First-principles data

trigonal Co2NiSi6 [P-3m1], under biaxial strain of +1.2% in the (11-20) plane | GFN1-xTB (tight binding) | volume 14.1 Å³ per atom
triclinic NaBH8O7 [P-1] | MACE-MPA-0+D3(BJ) (machine-learned potential) | volume 8.7 Å³ per atom; vs expt.: volume = 8.69 Å³/atom (diffraction)
tetragonal SrPbO2 [P4/mmm] | PBE | formation energy -1.87 eV per atom
Sr2Cu2SiGe [Pmm2], +1% biaxial strain in the (001) plane | PBEsol | density of states within about 0.2 eV of the Fermi level 0.554 states/eV per atom | energy relative to the unstrained cell 0.844 meV/atom | mean in-plane stress, positive in tension 0.791 GPa
monoclinic Sb2AsPO10 [C2] | PBE | shortest distance from P to its first shell of neighbours 1.553 Å | longest distance from P to its first shell of neighbours 1.560 Å
Pb2HfTiO6 [Pmm2] | PBE (remark: doubtful) | electron effective mass 1.16 electron masses
Ga3As2Sb [P2/m] | PET-MAD-S 1.6 (machine-learned potential) | volume 20.5 Å³ per atom
monoclinic CoZn3O4 [Pm] | HSE06 | largest spin moment on one atom 2.459 μB
cubic PtMg2 [Fm-3m] | rSCAN | density of states within about 0.2 eV of the Fermi level 0.277 states/eV per atom | mean Fermi velocity 10.22 10⁵ m/s
tetragonal Pb2HfSnO6 [P4/mmm] | LDA (remark: doubtful) | hole mass (harmonic mean over directions) 1.633 m_e
CuPt-type InGaAs2 | PBE | volume 26.7 Å³ per atom
CO2 [P63/mmc] | HSE06 | calculated band gap 5.88 eV
monoclinic YInGaN3 [C2/m], pressurized to 3 GPa | PBEsol | calculated smallest direct gap 0.991 eV
B11 TiCu | MS2 | volume 14.0 Å³ per atom; vs expt.: volume = 14.22 Å³/atom (diffraction)
trigonal CuCd5O6 [P31m] | PBEsol (remark: doubtful) | density of states within about 0.4 eV of the Fermi level 0.323 states/eV per atom | spin polarisation near the Fermi level -69.48 %
VSeTe, 2D sheet, -0.5% equibiaxial in-plane strain | AM05 | largest spin moment on one atom 1.192 μB
orthorhombic stannous oxide (SnO) [Pmn2_1], under biaxial strain of -2% in the (010) plane | r2SCAN+rVV10 | lowest optical phonon at the zone centre (negative if imaginary) 103.0 cm⁻¹
rock-salt zirconium mononitride [Fm-3m], under biaxial strain of +3% in the (110) plane | SevenNet-l3i5 (machine-learned potential) | volume 12.7 Å³ per atom; vs expt.: unstrained ZrN (Fm-3m): volume = 11.99 Å³/atom (diffraction)
trigonal As2Te2ClI [P3m1] | PBE+D3(BJ) | shear modulus (Hill average) 17.75 GPa | Young's modulus (Hill average) 44.15 GPa | elastic constant C11 68.80 GPa | elastic constant C12 21.80 GPa | elastic constant C13 14.29 GPa
Cs2FBr [P4/mbm] | LDA | volume 31.5 Å³ per atom
rhombohedral InGaAl2Se6 [R3], +2.4% (0001) biaxial strain, out-of-plane dimension fixed | optB88-vdW | energy relative to the unstrained cell 12.69 meV/atom | mean in-plane stress, positive in tension 3.407 GPa
GaAlB2N4 [Pm] | LDA | calculated smallest direct gap 4.120 eV
Pb4SSeTe2, sheet | r2SCAN (remark: doubtful) | electron affinity 4.00 eV
orthorhombic GeSi2 [Imma], pressurized to 4.5 GPa | GFN1-xTB (tight binding) (remark: without LO-TO splitting) | highest zone-center phonon 482 cm⁻¹
tetragonal BaSnHfZrO6 [I-4] | r2SCAN | volume 14.2 Å³ per atom
hexagonal erbium disilicide, under biaxial strain of -2% in the (0001) plane | CHGNet 0.3.0 (machine-learned potential) | energy relative to the unstrained cell 7.140 meV/atom | mean in-plane stress, positive in tension -3.020 GPa
Na2TaNbO6 [Fm-3m], at 12 GPa | WC (remark: doubtful: it includes the strain energy of another functional's geometry) | enthalpy relative to the Pmm2 structure 1.69 meV/atom
orthorhombic MgHgZnTe3 [C222_1] | PBEsol | density 5.848 g/cm³ | mean distance to the nearest neighbour 2.718 Å | lattice constant a 6.290 Å | lattice constant b 19.27 Å | lattice constant c 6.308 Å
tetragonal MoNbN2 [P4/mmm] | PW91 | density of states within about 0.2 eV of the Fermi level 0.613 states/eV per atom
R8 germanium | Tersoff (force field) | volume 20.9 Å³ per atom; vs expt.: Ge (Fd-3m): volume = 22.63 Å³/atom (298 K, diffraction)
A-type scandium(III) oxide | HSE06 | calculated band gap 5.22 eV; vs expt.: Sc2O3 (cubic, Ia-3): band gap = 6.0 eV
tetragonal Ga2Al2PSb3 [P-4m2] | PBE | calculated smallest direct gap 0.688 eV